formula  space group  case  method  result  measured
Sr$_8$Sb$_5$I  I-4  -  r²SCAN+rVV10  magnetic moment per atom 0.00 μB per atom  -
TbFe₂GeN  Cmcm  (0 1 0) facet  r2SCAN  γ$_{surf}$ 1.65 J/m2  -
CuZn$_2$AlSe$_4$  I-42m  -  r2SCAN  ΔH$_f$ -0.80 eV per atom  -
L12 Pt$_3$Cd  -  -  r2SCAN  magnetic moment per atom 0.00 μB per atom  -
Sc3Se4  C2/m  -  r2SCAN  bulk modulus B 59 GPa  -
Ta$_3$AsTe$_3$  P6$_3$/m  -  PBEsol  volume 23.1 Å3/atom  -
Lu3SbO7  Cmcm  -  HSE06 with spin-orbit coupling where it matters, over all directions  effective mass of electrons 0.46 m_e  -
Pt$_{15}$MoSe$_{16}$  Fmm2  -  r2SCAN  ΔH$_f$ -0.33 eV per atom  -
ZrHg  P4/mmm  -  r²SCAN+rVV10  volume 21.1 Å3/atom  volume = 20.65 Å³/atom (diffraction)
beta-Mn$_2$V$_2$O$_7$  C2/m  -  r²SCAN+U  bulk modulus B 100 GPa  -
BaAg$_2$Ge$_2$  I4/mmm  -  RPBE  DFT-RPBE adsorption energy E$_{ads}$ of N 0.66 eV  -
Ta$_3$Al$_2$C  P4$_1$32  N in an interstitial position (N$_{i}$)  r2SCAN  binding energy (BE) of one additional N atom -0.59 eV; lattice volume expansion due to a single nitrogen interstitial 6.9 Å^3; M$_{tot}$(host cell + one N atom) − M$_{tot}$(host cell) 0.00 μB  -